Simulation summary

Q: What does GGA-PBEsol give for the (112̄0) surface of chromium iron telluride CrFeTe₂ (P3̄m1) (6.0 Å thick film)?
A: The density of states N(E) averaged over approximately E_F ± 0.2 eV is 0.971 states/eV per atom and the maximum local spin moment is 3.143 Bohr magnetons.

Task: estimate the r2SCAN meta-GGA result for a neutral vacancy on the Au sublattice in ordered K₀.₅Rb₀.₅Au (Fm3̄m) (32-atom supercell, elemental reference states) (remark: doubtful).
Answer: defect formation enthalpy ΔH_f 0.10 eV

Q: What does DFT-LDA give for an atomically thin sheet of ordered InTe₀.₅Se₀.₂₅S₀.₂₅ (Pm) (1 ML)?
A: The ionisation energy is 5.90 eV.

Task: estimate the GFN1-xTB (tight binding) result for titanium(II) selenide (TiSe) (Pnma).
Answer: density of states N(E) averaged over approximately E_F ± 0.4 eV 3.031 states/eV per atom

Task: estimate the r2SCAN+D3(BJ) result for Cu at the Zn position (site 5 of 5) in magnesium zinc oxide MgZn₅O₆ (Cm) (1-in-15 replacement) (remark: doubtful: it includes the strain energy of another functional's geometry).
Answer: substitution energy E_sub 2.67 eV

Task: estimate the r2SCAN meta-GGA result for neutral Sn on the Cu site in SnCuPF (P4/mmm) (32 atoms per supercell).
Answer: density of states N(E) averaged over approximately E_F ± 0.4 eV 0.200 states/eV per atom

Task: estimate the GGA-PBEsol result for the (101̄0) surface of InGaO₃ II (11.5 Å thick film).
Answer: ionisation energy 6.04 eV

Task: estimate the PET-MAD-S 1.6 (machine-learned potential) result for SnGeSTe (R3m) (remark: doubtful: it relaxed to a cell whose proportions differ from the given one's by over 8%).
Answer: C44 24.87 GPa, Poisson's ratio (Voigt–Reuss–Hill average) 0.234, isotropic aggregate V_P 3.017 km/s, aggregate shear-wave velocity V_S 1.777 km/s and θ_D^el 194.6 K

Q: What does GGA-PBEsol give for Pb at the Sb position (5-fold site) in thorium diantimonide (ThSb₂) (Cmme) ((110)-oriented, in-plane biaxial strain of +1.5%, 1 of 16 sites doped)?
A: The density of states N(E) averaged over approximately E_F ± 0.4 eV is 0.517 states/eV per atom.

Q: What does AM05 give for the Fe-Co-Ni compound Fe₂CoNi (P4/mmm) (remark: doubtful: it includes the strain energy of another functional's geometry)?
A: The E_f is 0.04 eV atom⁻¹.

Task: estimate the HSE03 result for the (112̄0) surface of ordered Cd₀.₅Zn₀.₅Se₀.₅Te₀.₅ (P3m1) (8.7 Å thick film).
Answer: E_vac − E_CBM 3.76 eV

Q: What does PET-OMAD-S (machine-learned potential) give for an atomically thin sheet of ordered Zr₀.₅Ti₁.₅Te₂P?
A: The E_f is -1.00 eV atom⁻¹.

Q: What does revPBE give for the (110) surface of zinc-blende cadmium(II) telluride (F4̄3m) (7.0 Å thick film)?
A: The ionisation energy is 5.20 eV.
Experimentally, it has an ionisation energy of 5.8 eV ((110) face).

Q: What does GGA-PBE give for GaAlNP (P2221)?
A: The compression modulus is 112 GPa.

Q: What does GGA-PBE give for the Mo-Ir-Rh-Ni compound Mo₁₂IrRhNi₂ (Fm3̄)?
A: The mass density is 10.79 g cm⁻³, the ⟨d_NN⟩ is 2.523 angstrom, the a is 9.873 angstrom, the average nearest-neighbor distance around Ir (CN = 12) is 2.767 angstrom and the average nearest-neighbor distance around Rh (CN = 12) is 2.763 angstrom.

Task: estimate the PET-OMat-S (machine-learned potential) result for Cr at the Fe position in iron diindium tetrasulfide (FeIn₂S₄) (I4₁/amd) (1-in-4 replacement).
Answer: substitution energy E_sub -0.23 eV

Q: What does PBE0@PBE give for ordered Ge₀.₅Si₀.₅O₂ (P2₁)?
A: The calculated minimum vertical band gap is 6.499 eV.

Q: What does GGA-PBE give for the (001) surface of rock-salt yttrium monoantimonide (18.4 Å thick film)?
A: The calculated VBM–CBM gap is 0.00 eV.

Task: estimate the PBE+D3(BJ) result for TaSnS3Se (Pm).
Answer: E_f -0.72 eV atom⁻¹

Q: What does GGA-PBE give for the hafnium tantalum aluminum carbide HfTaAlC (P3̄m1)?
A: The a is 3.186 angstrom and the lattice constant c is 14.15 angstrom.

Q: What does PBE+D3(BJ) give for dithallium oxide (Tl₂O) (R3̄m)?
A: The a is 3.575 angstrom, the lattice constant c is 37.49 angstrom, the mass density is 10.20 g cm⁻³, the ⟨d_NN⟩ is 2.556 angstrom and the average spacing between adjacent layers is 6.249 angstrom.
In the lab, it shows a = 3.516, c = 37.67 Å (trigonal) and a density of 10.36 g/cm³ (rhombohedral).

Q: What does revTPSS give for the (100) surface of PbGeSSe (Pmn2₁) (4.1 Å thick film)?
A: The E_vac − E_CBM is 3.54 eV.

Q: What does GGA-PBE give for the (010) surface of ordered GaP₀.₂₅As₀.₅Sb₀.₂₅ (Cm) (10.3 Å thick film)?
A: The calculated minimum vertical band gap is 0.788 eV.

Task: estimate the GGA-PBE result for ordered Sn₀.₅Ge₁.₅Pb (I4̄m2).
Answer: V/N 32.4 Å^3/atom